Computed values

EV93 predicts that Al4CO4 [Cmc21] has a computed lowest direct bandgap of 4.633 eV.
DFT-PBEsol predicts that Cd3S2Se [Pmn2_1] has a computed lowest direct bandgap of 0.664 eV.
TASK gives monoclinic silver carbonate (7.5 GPa) a computed lowest direct bandgap of 2.119 eV.
evGW0@PBEsol predicts that barium sulfide [P6_3/mmc] has a computed lowest direct bandgap of 3.603 eV. Experimentally, BaS (NaCl structure, Fm-3m) has a smallest direct gap of 3.94 eV (2 K, at X).
DD-RSH-CAM+SOC predicts that Hf2SSe3 [Pm] has a computed lowest direct bandgap of 1.367 eV. Experiment gives Hf2SSe3 (alloy, P-3m1) a band gap of 1.35 eV (300 K, optical absorption edge).
DFT-HSE06 gives Cu2Ga2Te3S [C2] a computed lowest direct bandgap of 1.444 eV.
DFT-HSE06 predicts that InAlB2As4 [Pmm2] has a computed lowest direct bandgap of 0.943 eV.
GW (G0W0@r²SCAN) gives beta-GaS [P63/mmc] a computed lowest direct bandgap of 3.155 eV. Measurements on it find a smallest direct gap of 2.92 eV (modulated reflectance at room temperature).
DFT (LDA) gives cinnabar (mercury sulfide) [P3_221] ((11-20)-plane biaxial strain: +1.6%, cell clamped out of plane) a computed lowest direct bandgap of 1.187 eV. Experiment gives unstrained HgS (red, P3121) a band gap of 2.07 eV.
DFT-HSE06 predicts that Ga2Te5 [I4/m] (+1.2% biaxial strain in the (001) plane) has a computed lowest direct bandgap of 1.775 eV. In the lab, Ga2Te5 (I4/m) shows a smallest direct gap of 1.36 eV (film, optical absorption corrected for scattering).
PBE0 predicts that SnSi4 [C2/m] has a computed lowest direct bandgap of 1.602 eV.
GW (G0W0@HSE06) predicts that MgSc2SiO6 [R3] has a computed lowest direct bandgap of 7.984 eV.
DD-r²SCANH+SOC gives t-lanthanum vanadate (3 GPa) a computed lowest direct bandgap of 5.707 eV.
DFT-r2SCAN gives AlB2N3 [P3m1] (under uniaxial strain of +1% in the [11-20] direction, other dimensions fixed) a computed lowest direct bandgap of 4.894 eV.
DFT-PBEsol predicts that HgCdC4N4S4 [I-4] has a computed lowest direct bandgap of 2.844 eV. As measured, it has a band gap of 3.27 eV.
DFT (LDA) gives Sc2Se3 [C2/m] a computed lowest direct bandgap of 0.642 eV. Experimentally, Sc2Se3 (Fddd) has a band gap of 2.13 eV.
DFT-HSE06 predicts that SrZrV2O8 [P-3m1] has a computed lowest direct bandgap of 4.651 eV.
r²SCAN+SOC gives InAl3P2Sb2 [Cm] a computed lowest direct bandgap of 1.377 eV.
DFT (LDA) gives zinc-blende cadmium selenide (uniaxial strain ∥ [111]: +3%) a computed lowest direct bandgap of 0.186 eV. In the lab, unstrained CdSe (zincblende, F-43m) shows a band gap of 1.68 eV (300 K, direct).
DFT-HSE06 predicts that CsTlIn2Br4 [P2/m] has a computed lowest direct bandgap of 2.894 eV.
DFT-HSE06 predicts that Be2ZnHgS4 [P-42m] (biaxially strained by +0.5% in the (001) plane) has a computed lowest direct bandgap of 2.978 eV, an energy difference ΔE with respect to the unstrained lattice of 0.305 meV per atom and an average of the two in-plane principal stresses (tension taken as positive) of 0.534 GPa.
DFT-HSE06 gives KMgBi [P4/nmm] a computed lowest direct bandgap of 0.965 eV. As measured, it has a band gap of 0.02 eV (single crystal, 5.2 K, scanning tunnelling spectroscopy).
optB88-vdW predicts that KAgC2 [P4/mmm] has a computed lowest direct bandgap of 2.616 eV.
B3PW91 predicts that CsKAg2O4 [C2] (-3% biaxial strain in the (001) plane) has a computed lowest direct bandgap of 3.328 eV.
r²SCAN0+SOC predicts that BaTaBiO6 [P312] has a computed lowest direct bandgap of 4.237 eV.
DFT-PBEsol predicts that strontium hexafluoroplumbate [Fm-3m] (in the SrThF6 lattice) has a computed lowest direct bandgap of 3.388 eV.
DFT-HSE06 gives Mg2AgGaTe4 [I-42m] a computed lowest direct bandgap of 2.136 eV.
TASK predicts that Sr3PbSe4 [P4/mmm] (biaxially strained by -0.5% in the (001) plane) has a computed lowest direct bandgap of 2.245 eV.
DFT-HSE06 predicts that Tl2MgGeS4 [I-42m] has a computed lowest direct bandgap of 1.483 eV and a directional harmonic mean hole mass ⟨1/mh*⟩⁻¹ of 0.672 m_e.
revPBE0 gives Cd5S3Te2 [I-4m2] (uniaxial strain ∥ [001]: -1.5%) a computed lowest direct bandgap of 2.134 eV.
DD-r²SCANH predicts that SrMg3SnN4 [Cm] ((001)-plane biaxial strain: +2.25%, cell clamped out of plane) has a computed lowest direct bandgap of 2.484 eV.
DFT-HSE06 gives BaSrSe2O6 [R-3] (under uniaxial strain of +1.5% in the [1-100] direction, other dimensions fixed) a computed lowest direct bandgap of 5.897 eV.